Compound	Space group	Case	Theory	Remark	Result	experiment
GaAlCo2Rh2Mn2	P-4m2	1/1 SL	r2SCAN	-	net moment 1.1 μB/atom	-
MoMgN2	P63/mmc	-	PET-OMat-S (machine-learned potential)	-	volume 10 Å³/atom	volume = 9.68 Å³/atom (298 K, diffraction)
ZrTiGe2O8	I-4m2	1 + 1 superlattice	G0W0+BSE	-	binding energy of the lowest direct exciton 0.677 eV; energy of the lowest bright exciton 4.214 eV; refractive index at 589 nm with excitons 2.276	-
CoFeC	P21212	2/2 SL	HSEsol	doubtful: the cell isn't fully relaxed	density of states within about 0.4 eV of the Fermi level 0.256 states/eV per atom; spin polarisation near the Fermi level -44.30 %; largest spin moment on one atom 2.588 μB	-
ordered TaAs0.5P0.5	Imm2	1/1 SL	PET-OMat-S (machine-learned potential)	-	elastic Debye temperature 390.2 K	-
Cr2LuYO8	Pmma	2/2 SL	SevenNet-l3i5 (machine-learned potential)	-	bulk modulus 131 GPa	-
WMoBa2O8	P2/c	2/2 SL	PET-OMat-S (machine-learned potential)	-	volume 18 Å³/atom	-
InPtTi	P63/mmc	-	PBEsol	-	energy of formation -0.6 eV/atom	-
PdTeS	P212121	-	SevenNet-l3i5 (machine-learned potential)	doubtful: it relaxed to a cell whose proportions differ from the given one's by over 8%	energy of formation -0.3 eV/atom	-
SbInO3	R3c	-	MACE-MPA-0 (machine-learned potential)	-	energy of formation -1.5 eV/atom	-
Al2S2Te	I41md	-	AM05	-	mean electron mass 0.43 m_e	-
TaSi2	Pnma	-	optB86b-vdW	doubtful: it includes the strain energy of another functional's geometry	energy of formation -0.4 eV/atom	TaSi2 (hexagonal, P6222): formation enthalpy = -119.2 kJ/mol, or -0.4118 eV/atom
VIr3	Pm-3m	-	r²SCAN+SOC	doubtful: it includes the strain energy of another functional's geometry	energy of formation -0.5 eV/atom	-
LiPdAu	Imma	1 + 1 superlattice	rSCAN	doubtful: it includes the strain energy of another functional's geometry	energy of formation -0.3 eV/atom	-
Y2La2PTeSe2	P2/m	2/2 SL	PBEsol	-	density of states within about 0.4 eV of the Fermi level 0.431 states/eV per atom	-
Cu2CeLaSi2	P-3m1	1/1 SL	r2SCAN	-	calculated band gap 0.0 eV	-
Na4SiGeO6	Cm	1/1 SL	DD-RSH-CAM	-	calculated band gap 7.9 eV	-
Ga4Pd2La2SiGe	Pmn21	2/2 SL	v2-sregTM	-	calculated band gap 0.0 eV	-
Nb2LuYO8	P-1	2/2 SL	HSE06	-	calculated band gap 5.3 eV	-
MgMo3	Pm-3n	-	HSE06	-	density of states within about 0.4 eV of the Fermi level 0.660 states/eV per atom	-
CdScCsS3	Cmcm	-	AM05	doubtful	hole mass (harmonic mean over directions) 0.608 m_e	-
CaSrRb2AsP	Pmm2	1/1 SL	BEEF-vdW	-	transverse speed of sound in a polycrystal 1.786 km/s; elastic Debye temperature 177.5 K	-
MnCrTi	I4mm	-	SCAN	doubtful: the reference from which the result counts may be unsound	energy of formation 0.0 eV/atom	-
Pd2ErYAs2P2	P4mm	1/1 SL	PBEsol+U	doubtful	density of states within about 0.4 eV of the Fermi level 0.689 states/eV per atom; spin polarisation near the Fermi level -4.39 %	-
Cu5Ti	Cmmm	-	PBEsol	-	volume 12 Å³/atom	-
Ir6FeCr	Pmma	2/2 SL	SevenNet-0 (machine-learned potential)	not the ground state	energy of formation -0.2 eV/atom	-
Cu3NiPt2Pd2	P4mm	1/1 SL	PBEsol	-	calculated band gap 0.0 eV	-
Sn2Pd5Ag5	Pmma	2/2 SL	r2SCAN	-	calculated band gap 0.0 eV	-
YInAl2	P4/mmm	-	PBEsol	-	energy of formation -0.4 eV/atom	-
Ba4CuAuAs2	P4/mmm	1 + 1 superlattice	SevenNet-0 (machine-learned potential)	-	energy of formation -0.8 eV/atom	-
CuInTe2	Pmn21	-	TPSSh	-	calculated band gap 0.2 eV	CuInTe2 (I-42d): band gap = 1.06 eV
CrTi2HfC4	Cm	-	MS-B86bl	-	density of states within about 0.4 eV of the Fermi level 0.297 states/eV per atom; spin polarisation near the Fermi level 46.62 %; largest spin moment on one atom 1.790 μB	-